Calculations on Sb$_{3}$Se$_{4}$Br in #12 with PBEsol yield a volume of 26.6 Å³/atom. In the lab, unstrained CdF2 (Fm-3m) shows a volume of 13.03 Å³/atom (diffraction). With PBEsol, we obtain for fluorite cadmium fluoride (-4.5% uniaxial strain along [110]) a volume of 13.0 Å³/atom. In experiments on CdSnO3 (R-3), a = 5.453, c = 14.96 Å. In experiments on CdSnO3 (perovskite type, Pnma), the density is 7.615 g/cm³ (X-ray cell volume). Calculations on ilmenite CdSnO3 in R-3 with PBEsol yield a lattice constant a of 5.493 Å, a lattice constant c of 14.99 Å, a density of 7.098 g/cm³ and a mean distance to the nearest neighbour of 2.095 Å. In the lab, CuAlTe2 (I-42d) shows a band gap of 2.18 eV (single crystal, 80 K, absorption edge from transmission and reflection). Calculations on copper aluminum ditelluride in #156 with LDA yield a theoretical band gap of 0.00 eV. Calculations on alumina in #160 with PET-OMAD-S (machine-learned potential) yield a lowest optical phonon at the zone centre (negative if imaginary) of 223.0 cm⁻¹. Experimentally, Mg0.5Zn0.5O (alloy) has a band gap of 4.5 eV (film, metastable solid solution). With HSE06@PBE, we obtain for ordered Mg$_{0.5}$Zn$_{0.5}$O in #46 a theoretical band gap of 3.58 eV. Calculations on GaBNAs in #160 with LDA yield a volume of 12.4 Å³/atom. With SevenNet-0 (machine-learned potential), we obtain for Pb2F3Cl in R3m a bulk modulus of 35 GPa.